Calculated properties

Task: estimate the GGA-PBEsol result for Zn$_2$MgTe$_3$ in No. 156.
Answer: volume 30 Å³ per atom

Q: What does GGA-PBEsol give for LaCd$_4$K in No. 216?
A: The density of states within about 0.2 eV of the Fermi level is 0.750 states/eV per atom.

Task: estimate the HSE06@PBE result for Zn$_2$Cd$_3$Se$_4$Te in No. 8.
Answer: theoretical smallest direct gap 1.371 eV

Task: estimate the r²SCAN result for TiCo$_2$RuSi$_8$ in No. 47.
Answer: density of states within about 0.4 eV of the Fermi level 0.342 states/eV per atom

Q: What does optB88-vdW give for 2H-SnS$_2$?
A: The energy relative to the P63mc structure is -1.01 meV/atom.

Q: What does rigid-ion Morse (force field) give for Ba2TiSnO6 in P4/mmm (+1% uniaxial strain along [001])?
A: The volume is 13 Å³ per atom.

Q: What does LDA give for a nanosheet of ReMoS$_4$?
A: The work function is 4.7 eV.

Q: What does GGA-PBE give for double perovskite Ba2MgWO6 in Fm-3m (+0.8% biaxial strain in the (001) plane)?
A: The theoretical band gap is 2.9 eV.

Task: estimate the LDA result for B1 ScN.
Answer: bulk modulus 221 GPa
Measurements on it find a bulk modulus of 221 GPa (powder, synchrotron XRD in a diamond anvil cell to 53.9 GPa).

Task: estimate the PET-OMat-S (machine-learned potential) result for W$_4$Ta in No. 12 (remark: without LO-TO splitting).
Answer: highest zone-center phonon frequency 201 cm⁻¹

Task: estimate the r²SCAN result for cubic ZrCaO$_3$ in No. 221.
Answer: theoretical band gap 3.9 eV

Task: estimate the GGA-PBE result for Sn$_4$Cu in No. 68 (+3% biaxial strain in the (010) plane) (remark: doubtful).
Answer: density of states within about 0.2 eV of the Fermi level 0.502 states/eV per atom and energy relative to the unstrained cell 9.414 meV/atom

Task: estimate the LDA result for Sc$_2$Ge$_2$Te$_5$ in No. 156 (P3m1 order with 14% unlike pairs) (remark: doubtful: it includes the strain energy of another functional's geometry).
Answer: energy relative to the P-3m1 order -8.738 meV/atom

Task: estimate the GGA-PBEsol result for KAgH2O2 in Pm.
Answer: mean distance from the K site to its 8 nearest neighbours 2.692 Å

Task: estimate the GGA-PBE result for CuNb in No. 166.
Answer: density of states within about 0.2 eV of the Fermi level 0.888 states/eV per atom and mean Fermi velocity 5.255 10⁵ m/s

Q: What does r²SCAN give for Ge3Si3N8 in R3 (remark: doubtful: it includes the strain energy of another functional's geometry)?
A: The formation energy is -0.7 eV per atom.

Q: What does GGA-PBEsol give for Al$_2$CuAg$_2$Ir in No. 115 (at 4 GPa)?
A: The change in volume is -3.196 %.

Q: What does optB88-vdW give for 2H-Si$_{0.5}$Ge$_{0.5}$?
A: The longitudinal speed of sound in a polycrystal is 6.237 km/s, the transverse speed of sound in a polycrystal is 3.864 km/s and the elastic Debye temperature is 452.0 K.

Task: estimate the PW91 result for AuC$_6$ in No. 191.
Answer: density of states within about 0.2 eV of the Fermi level 0.185 states/eV per atom

Task: estimate the GGA-PBEsol result for WSiC2 in P3m1 (at 8 GPa).
Answer: lattice constant a 3.058 Å, lattice constant c 21.87 Å, density 8.848 g/cm³ and mean distance to the nearest neighbour 1.919 Å

Task: estimate the PET-OMAD-S (machine-learned potential) result for ReWO$_6$ in No. 123 (+1% uniaxial strain along [001]).
Answer: energy relative to the unstrained cell 2.476 meV/atom and uniaxial stress, positive in tension 5.851 GPa

Task: estimate the PBEsol+D3(BJ) result for CdMgPI in No. 156 (+0.5% biaxial strain in the (0001) plane).
Answer: energy relative to the unstrained cell 0.537 meV/atom and mean in-plane stress, positive in tension 0.587 GPa

Q: What does r²SCAN give for PtAl in No. 198 (on the lattice of MgPt) (remark: doubtful)?
A: The density of states within about 0.2 eV of the Fermi level is 0.203 states/eV per atom.

Q: What does HSE06@PBE give for wurtzite BeSe?
A: The theoretical band gap is 4.1 eV.
Experiment gives BeSe (F-43m) a band gap of 4.0 eV.

Task: estimate the MACE-MPA-0 (machine-learned potential) result for HgInB$_2$C$_2$ in No. 164 (remark: doubtful: it includes the strain energy of another functional's geometry).
Answer: formation energy 0.4 eV per atom

Q: What does MACE-MPA-0 (machine-learned potential) give for B2 AlIr in No. 221?
A: The bulk modulus is 266 GPa.

Task: estimate the r²SCAN result for NiPdGe$_2$ in No. 31.
Answer: volume 15 Å³ per atom

Task: estimate the TPSS result for GaScY$_2$N$_4$ in No. 166 (remark: doubtful: it includes the strain energy of another functional's geometry).
Answer: formation energy -1.4 eV per atom

Task: estimate the GGA-PBEsol result for Al$_2$VGe in No. 123.
Answer: density 5.008 g/cm³, mean distance to the nearest neighbour 2.714 Å, lattice constant a 4.013 Å, lattice constant c 3.656 Å and mean distance from the Al site to its 12 nearest neighbours 2.755 Å

Task: estimate the PET-OMat-S (machine-learned potential) result for Na4Fe3ZnAs4 in Pmm2 (-0.5% uniaxial strain along [100]).
Answer: volume 19 Å³ per atom

Task: estimate the GGA-PBEsol result for GaYTe$_2$H$_2$ in No. 25.
Answer: density 6.101 g/cm³, lattice constant a 3.460 Å, lattice constant b 4.184 Å and mean distance from the Te site to its 12 nearest neighbours 3.136 Å

Q: What does GGA-PBE give for Cd5Pb3Te8 in Cm?
A: The mean electron effective mass is 0.23 electron masses.